Calculated properties

Task: estimate the r2SCAN result for NbW [P4/nmm].
Answer: lattice constant a 4.550 Å, lattice constant c 6.480 Å, density 13.70 g/cm³, mean distance to the nearest neighbour 2.779 Å and shortest distance between two atoms 2.765 Å

Q: What does r2SCAN give for Si substituting for In in Mg2TiRh4In [P4/mmm] (1 in 4)?
A: The lattice constant a is 4.349 Å, the lattice constant c is 6.224 Å, the mean distance from the doped site to its 14 nearest neighbours is 2.810 Å and the change in volume per atom is -2.030 %.

Q: What does r2SCAN give for orthorhombic Zn3HgBeTe5 [Imm2]?
A: The lattice constant a is 4.305 Å, the lattice constant b is 4.305 Å, the lattice constant c is 30.89 Å, the density is 6.055 g/cm³, the mean distance to the nearest neighbour is 2.620 Å and the shortest distance between two atoms is 2.522 Å.

Task: estimate the r2SCAN result for Mn substituting for Ni in Nb3NiS6 [P6322] (1 in 4).
Answer: lattice constant a 5.807 Å, lattice constant c 12.12 Å, mean distance from the doped site to its 6 nearest neighbours 2.517 Å and change in volume per atom 1.501 %

Q: What does r2SCAN give for Ga substituting for Se in AuCuSeS3 [P21/m] (12.5% Ga) (remark: doubtful: the cells may differ in a second way, such as a distortion that only some of them made, so their differences needn't come from the stated change)?
A: The lattice constant a is 4.580 Å, the lattice constant b is 6.958 Å, the lattice constant c is 7.785 Å, the mean distance from the doped site to its 3 nearest neighbours is 2.651 Å and the change in volume per atom is -0.275 %.

Task: estimate the r2SCAN result for Ca$_{5}$Ag [C2/m].
Answer: lattice constant a 13.24 Å, lattice constant b 3.831 Å, lattice constant c 9.523 Å, density 2.296 g/cm³, mean distance to the nearest neighbour 3.311 Å and β of the conventional cell 112.6 °

Experiment gives Pt3Al (P4/mbm) a = 5.465, c = 7.804 Å (GaPt3 type, powder XRD with LaB6 standard).
Q: What does r2SCAN give for Pt$_{3}$Al [P4/mbm]?
A: The lattice constant a is 5.480 Å and the lattice constant c is 7.857 Å.

Q: What does HSE06 give for a substitutional Ga impurity at the Ti site in monoclinic barium orthotitanate (substituted fraction x = 1/4)?
A: The lattice constant a is 6.145 Å, the lattice constant b is 7.702 Å, the lattice constant c is 11.91 Å, the mean distance from the doped site to its 4 nearest neighbours is 1.855 Å and the change in volume per atom is 0.188 %.

Q: What does r2SCAN give for SrMgPd$_{2}$Ga [I$\bar{4}$m2]?
A: The lattice constant a is 4.258 Å and the lattice constant c is 11.51 Å.

Task: estimate the r2SCAN result for a substitutional Fe impurity at the Co site (site 1 of 2) in Ta$_{2}$Ru$_{3}$Co$_{3}$ [Pmm2] (substituted fraction x = 1/12) (remark: doubtful: the cells may be in different spin or electronic states, so their differences needn't come from the stated change).
Answer: lattice constant a 3.757 Å, lattice constant b 5.431 Å, lattice constant c 5.335 Å, mean distance from the doped site to its 12 nearest neighbours 2.674 Å and change in volume per atom 3.107 %

Task: estimate the PBEsol result for a (001) film of CaLaSi2 (about 13 Å thick (on the ordered crystal's own axes)).
Answer: lattice constant a 4.501 Å, lattice constant b 12.98 Å, mean distance to the nearest neighbour 2.714 Å and height between the outermost atoms 11.94 Å

Q: What does r2SCAN give for a substitutional Sr impurity at the Pb site (site 3 of 3) in Pb$_{3}$HfZr$_{2}$O$_{9}$ [P3m1] (substituted fraction x = 1/9)?
A: The lattice constant a is 5.878 Å, the lattice constant c is 7.308 Å, the mean distance from the doped site to its 3 nearest neighbours is 2.626 Å and the change in volume per atom is -0.308 %.

Q: What does r2SCAN give for a substitutional Au impurity at the Zn site in MgHfZn$_{2}$ [Fm$\bar{3}$m] (substituted fraction x = 1/16)?
A: The lattice constant a is 6.506 Å, the mean distance from the doped site to its 8 nearest neighbours is 2.830 Å and the change in volume per atom is 0.475 %.

Q: What does r2SCAN give for V substituting for Mo (site 2 of 2) in Y3MoO6 [R-3] (1 in 4)?
A: The lattice constant a is 9.435 Å, the lattice constant c is 10.90 Å, the mean distance from the doped site to its 6 nearest neighbours is 2.081 Å and the change in volume per atom is -0.899 %.

Q: What does r2SCAN give for Rb substituting for Ba in BaAl2Te4 [P4/nbm] (1 in 4)?
A: The lattice constant a is 8.680 Å, the lattice constant c is 6.769 Å, the mean distance from the doped site to its 8 nearest neighbours is 3.699 Å and the change in volume per atom is 1.055 %.

Task: estimate the r2SCAN result for a substitutional Bi impurity at the Zr site (site 1 of 2) in ordered Zr$_{0.375}$Ti$_{0.625}$N [R$\bar{3}$m] (with 11.1% bismuth).
Answer: lattice constant a 3.098 Å, lattice constant c 61.32 Å, mean distance from the doped site to its 6 nearest neighbours 2.400 Å and change in volume per atom 1.531 %